Calculated properties

Formula	Symmetry	Case	Functional	B0 [GPa]	experiment
tetragonal HfNbCN	P4/mmm	-	PET-MAD-S 1.6 (machine-learned potential)	249	-
geikielite (MgTiO₃)	R-3	-	DFT-PBEsol	173	bulk modulus = 161 GPa (single crystal, high-pressure single-crystal X-ray diffraction)
monoclinic ordered Si₀.₅Ge₀.₅	C2/m	-	DFT-PBEsol	81	-
orthorhombic Ta₂NbSi₆	C222	-	MACE-MPA-0 (machine-learned potential)	247	-
hexagonal Ba₂Ag₂PSb	P-6m2	on the lattice of Ba2Ag2PAs	SevenNet-0 (machine-learned potential)	65	-
tetragonal RbGaF₄	I-4m2	-	DFT-PBE	15	-
tetragonal ordered AlAs₀.₅Sb₀.₅	P-4m2	on the lattice of Ga2AsSb	MACE-MPA-0 (machine-learned potential)	56	-
bcc Sc	-	-	DFT-r2SCAN	55	Sc (P63/mmc): bulk modulus = 56.7 GPa (298 K)
rock-salt CdO	-	-	DFT-PBEsol	146	bulk modulus = 140 GPa
hexagonal TiMoN₂	P6₃/mmc	-	PET-OMat-S (machine-learned potential)	304	-
hexagonal Zr₃Si₃N₈	P-6	-	PET-OMat-S+D3(BJ) (machine-learned potential)	104	-
VWN2	Pmm2	-	PET-OMat-S (machine-learned potential)	355	-